Simulation summary

- Bi2TiMoO8 (C2), neutral O monovacancy (site 2 of 4), simulation box of 24 atoms: mBJ computed widest DOS gap near the Fermi level EF 1.408 eV, computed occupied-unoccupied gap 0.248 eV
- 2H-tantalum disulphide: PBE+D3(BJ) volume per atom 18.4 A^3/atom; vs experiment: volume 19.18 Å³/atom (diffraction)